NiAs-type AlAs [P6$_{3}$/mmc], ε_[0001] = -1%, uniaxial by GFN1-xTB (tight binding) (remark: doubtful: it relaxed to a cell whose proportions differ from the given one's by over 8%; without LO-TO splitting) => ω$_{max}$(Γ) 287 cm^-1; vs experiment: unstrained AlAs (zinc blende, F-43m): highest zone-centre phonon 363 cm⁻¹ (Raman)
orthorhombic HgSn$_{3}$Te$_{3}$Se [Amm2], constrained to the PbSn$_{3}$Te$_{3}$Se lattice by PET-OMAD-S (machine-learned potential) (remark: without LO-TO splitting) => ω$_{max}$(Γ) 124 cm^-1
orthorhombic ZrTiSi$_{2}$ [Pmc2$_{1}$] by DFT (PBEsol) (remark: without LO-TO splitting) => ω$_{max}$(Γ) 438 cm^-1
chalcopyrite AgAlSe$_{2}$, ε_[100] = -2%, uniaxial by r2SCAN meta-GGA (remark: without LO-TO splitting) => ω$_{max}$(Γ) 361 cm^-1
trigonal SrGa$_{2}$Ge$_{2}$ [P$\bar{3}$m1] by WC (remark: without LO-TO splitting) => ω$_{max}$(Γ) 225 cm^-1
orthorhombic Na$_{2}$GaI$_{3}$ [Immm] by PET-MAD-S 1.6 (machine-learned potential) (remark: without LO-TO splitting) => ω$_{max}$(Γ) 140 cm^-1
cubic AgCu [Pm$\bar{3}$m], constrained to the PdCu lattice by HISS (remark: without LO-TO splitting) => ω$_{max}$(Γ) 224 cm^-1
HBr phase III, at 1 GPa by r²SCAN+D3(BJ) (remark: without LO-TO splitting) => ω$_{max}$(Γ) 2245 cm^-1
Ga3AlP2Sb2 [Cmm2], +4.5% uniaxial strain along [001], other dimensions held by r2SCAN meta-GGA (remark: without LO-TO splitting) => ω$_{max}$(Γ) 364 cm^-1
tetragonal Pt$_{2}$CoAl$_{3}$ [P4/mmm], ε_[110] = +1.5%, uniaxial by HISS (remark: without LO-TO splitting) => ω$_{max}$(Γ) 405 cm^-1
rhombohedral Sr$_{3}$CuAg$_{2}$As$_{3}$ [R32], (10$\bar{1}$0) in-plane biaxial strain of -3% by r2SCAN meta-GGA (remark: without LO-TO splitting) => ω$_{max}$(Γ) 233 cm^-1
triclinic SiGeO$_{4}$ [P1] by HSE06 hybrid DFT (remark: without LO-TO splitting) => ω$_{max}$(Γ) 1130 cm^-1
CrB-type YSi by HISS (remark: without LO-TO splitting) => ω$_{max}$(Γ) 357 cm^-1
trigonal ScInAlN$_{3}$ [P3m1] by r2SCAN meta-GGA (remark: without LO-TO splitting) => ω$_{max}$(Γ) 683 cm^-1
rhombohedral HgZn$_{4}$SeTe$_{4}$ [R3m] by r2SCAN meta-GGA (remark: without LO-TO splitting) => ω$_{max}$(Γ) 218 cm^-1
AlB2-type ScB$_{2}$ [P6/mmm], ε_[0001] = -1.5%, uniaxial by DFT (PBEsol) (remark: without LO-TO splitting) => ω$_{max}$(Γ) 772 cm^-1
monoclinic Ba$_{4}$AsSe$_{2}$Br [P2/m], constrained to the Ba$_{4}$AsSe$_{2}$Cl lattice by PET-MAD-S 1.6+D3(BJ) (machine-learned potential) (remark: without LO-TO splitting) => ω$_{max}$(Γ) 147 cm^-1
orthorhombic Hf$_{3}$GaN$_{2}$ [Immm] by DFT (PBEsol) (remark: without LO-TO splitting) => ω$_{max}$(Γ) 511 cm^-1
rhombohedral MgZn$_{4}$SSe$_{4}$ [R3m], at 4.5 GPa by DFT (PBEsol) (remark: without LO-TO splitting) => ω$_{max}$(Γ) 364 cm^-1
trigonal Li$_{4}$Se$_{3}$S [P3m1], sheared by +5.4% between the [0001] and [11$\bar{2}$0] axes by DFT (PBEsol) (remark: without LO-TO splitting) => ω$_{max}$(Γ) 343 cm^-1
hexagonal YHfCu$_{4}$Al$_{2}$ [P$\bar{6}$m2] by DFT (PBEsol) (remark: without LO-TO splitting) => ω$_{max}$(Γ) 316 cm^-1
orthorhombic PdNi$_{2}$AgCu$_{2}$ [Cmmm] by r2SCAN meta-GGA (remark: without LO-TO splitting) => ω$_{max}$(Γ) 291 cm^-1
TlGaSSe [P63mc] by DFT-LDA (remark: without LO-TO splitting) => ω$_{max}$(Γ) 295 cm^-1
monoclinic TaNb$_{3}$SbN$_{3}$ [Cm] by DFT (PBEsol) (remark: without LO-TO splitting) => ω$_{max}$(Γ) 614 cm^-1
gamma-GaSe [R3m], ε_[1$\bar{1}$00] = -1%, uniaxial by SevenNet-l3i5+D3(BJ) (machine-learned potential) (remark: without LO-TO splitting) => ω$_{max}$(Γ) 287 cm^-1; vs experiment: unstrained GaSe (γ, R3m): highest zone-centre phonon 307.4 cm⁻¹ (single crystal, 298 K, A1 mode, Raman scattering)
cubic Ca$_{2}$PdAu [Fm$\bar{3}$m] by r2SCAN meta-GGA (remark: without LO-TO splitting) => ω$_{max}$(Γ) 212 cm^-1
orthorhombic LaBrI$_{2}$ [Cmcm], (010) in-plane biaxial strain of -1.5% by HSE06+D3 (remark: without LO-TO splitting) => ω$_{max}$(Γ) 170 cm^-1
rhombohedral Ga$_{3}$Al$_{2}$N$_{3}$P$_{2}$ [R3m] by r2SCAN meta-GGA (remark: without LO-TO splitting) => ω$_{max}$(Γ) 730 cm^-1
triclinic ZnIn$_{3}$SbTe$_{4}$ [P1] by HSE06 hybrid DFT (remark: without LO-TO splitting) => ω$_{max}$(Γ) 184 cm^-1
tetragonal CoPt$_{7}$ [I4/mmm] by r2SCAN meta-GGA (remark: without LO-TO splitting) => ω$_{max}$(Γ) 203 cm^-1
LaAuSn [P63mc], +2% biaxial strain in the (0001) plane by DFT (PBEsol) (remark: without LO-TO splitting) => ω$_{max}$(Γ) 144 cm^-1
orthorhombic Rb$_{2}$Cu$_{2}$HfS$_{4}$ [C222], ε_[001] = +3%, uniaxial by r2SCAN meta-GGA (remark: without LO-TO splitting) => ω$_{max}$(Γ) 386 cm^-1